Task: estimate the r2SCAN result for YSb<sub>3</sub>Te<sub>6</sub> (P2<sub>1</sub>/m).
Answer: B<sub>0</sub> 22 GPa

Q: What does HSE06 give for HfGeTe4 (Cmc21)?
A: The computed electronic band gap is 0.7 eV.
Experimentally, HfGeTe4 (Cmc21) has a band gap of 0.6 eV (UV-vis-NIR absorption).

Q: What does r2SCAN give for TiWC<sub>2</sub> (R-3m)?
A: The heat of formation is -0.5 eV/atom.

Q: What does r2SCAN give for a neutral vacant oxygen site in tetragonal La<sub>2</sub>CoO<sub>4</sub> (I4/mmm)?
A: The ΔM<sub>tot</sub> per vacancy is 0.00 Bohr magnetons.

Task: estimate the r2SCAN result for the (110) surface of Sm3WO7 (C2221).
Answer: E<sub>surf</sub> 1.1 J m⁻²

Task: estimate the r2SCAN result for a (10-2) slab of Cu<sub>5</sub>GeO<sub>4</sub> (P2<sub>1</sub>/c).
Answer: valence band maximum below the vacuum level 5.4 eV

Task: estimate the PBEsol ΔSCF, scaled to measurement result for Gd<sub>4</sub>O<sub>4</sub>(BO<sub>3</sub>)Cl (P2<sub>1</sub>/c).
Answer: estimated energy of the first Ce³⁺ 4f–5d absorption band 3.17 eV

Task: estimate the r2SCAN+rVV10, harmonic result for Mg<sub>6</sub>Se<sub>5</sub>S (C2/m).
Answer: softest optical mode frequency at the Γ point (r2SCAN, negative for an unstable mode) 110 1/cm, frequency of the top phonon branch at Γ at the r2SCAN level, ignoring LO-TO splitting 342 1/cm, softest cell-doubling zone-boundary phonon in r2SCAN (imaginary frequencies given as negative) 78 1/cm, r2SCAN imaginary soft-mode frequency (most negative value, 0 if none) 0 1/cm, maximum phonon energy ħω_max (r²SCAN) 344 1/cm and mode-averaged phonon frequency ω<sub>avg</sub> from the r2SCAN meta-GGA 179 1/cm

Q: What does r2SCAN, against HSE06's band edges give for a substitutional palladium impurity at the scandium site in Sc<sub>4</sub>Hf<sub>3</sub>O<sub>12</sub> (P-1)?
A: The E<sub>C</sub> − E<sub>D</sub> is 4.24 eV and the acceptor ionisation energy (E<sub>A</sub> − E<sub>V</sub>) is 2.61 eV.

Task: estimate the r2SCAN+rVV10 result for LiMgPtSb (F-43m).
Answer: heat of formation -0.6 eV/atom

Task: estimate the r2SCAN result for a chlorine interstitial defect in Ti<sub>8</sub>GaC<sub>4</sub> (I4/m).
Answer: single-atom chlorine binding energy in the host 0.32 eV, effective volume of one added chlorine atom 18.0 Å^3 and M<sub>tot</sub>(host cell + one Cl atom) − M<sub>tot</sub>(host cell) 0.00 Bohr magnetons

Task: estimate the r2SCAN result for PbSn<sub>3</sub>O<sub>5</sub> (P2<sub>1</sub>).
Answer: B<sub>0</sub> 42 GPa

Q: What does r2SCAN give for Ti<sub>6</sub>CrCo<sub>5</sub> (Cmmm)?
A: The B<sub>0</sub> is 161 GPa.

Task: estimate the r2SCAN result for orthopyroxene LiInGe<sub>2</sub>O<sub>6</sub> (elements: metals).
Answer: formation energy E<sub>f</sub> of the most favorable swap defect between two different elements 1.21 eV

Q: What does r2SCAN+rVV10 give for GaGeSe3 (P-31m)?
A: The shear modulus μ is 17 GPa and the Young's modulus E is 45 GPa.

Task: estimate the r2SCAN result for PbCu<sub>3</sub>O<sub>6</sub> (Cmmm).
Answer: B<sub>0</sub> 176 GPa

Task: estimate the r2SCAN result for Cd<sub>3</sub>BeTe<sub>4</sub> (P-43m).
Answer: optical dielectric constant calculated with r2SCAN 7.42

Q: What does r2SCAN, against HSE06's band edges give for a manganese interstitial defect in MgGa<sub>2</sub>GeN<sub>4</sub> (I-42m)?
A: The E<sub>C</sub> − E<sub>D</sub> is 0.31 eV and the ionisation energy of the defect's deepest level with respect to the closer band edge is 1.01 eV.

Q: What does a calculation of effective masses (r2SCAN on HSE06+D3's structure, without spin-orbit coupling) give for Cu2ZnSiS4 (Pmn21)?
A: The energy of the lowest opposite-spin conduction state above the conduction band minimum is 0.00 eV, the vertical energy gap from the conduction band edge to the next band up is 0.43 eV, the closest approach in energy of the top valence band to the next lower band around the VBM is 0.10 eV, the lowest hole effective mass in any crystal direction is 0.57 m_0, the effective hole mass m<sub>h</sub>* along the direction of largest mass is 2.89 m_0 and the depth of the highest opposite-spin valence state below the valence band maximum is 0.00 eV.

Q: What does r2SCAN give for a (011) slab of Ti<sub>4</sub>CuO<sub>2</sub> (Cmcm)?
A: The E<sub>surf</sub> is 2.0 J m⁻².

Task: estimate the r2SCAN+rVV10 result for a neutral Te vacancy in Cu2Ga2TeS3 (C2) (Te-rich).
Answer: defect formation enthalpy ΔH<sub>f</sub> 2.3 eV

Q: What does r2SCAN+U give for a (110) slab of wolframite-type nickel tungstate?
A: The E<sub>surf</sub> is 1.0 J m⁻².

Task: estimate the r2SCAN result for the (001) surface of Ta4ZnB (P4/mcc).
Answer: E<sub>surf</sub> 2.8 J m⁻²

Q: What does r2SCANh give for PbCd<sub>16</sub>Be<sub>7</sub>O<sub>24</sub> (Pm)?
A: The V/N is 13 Å3/atom.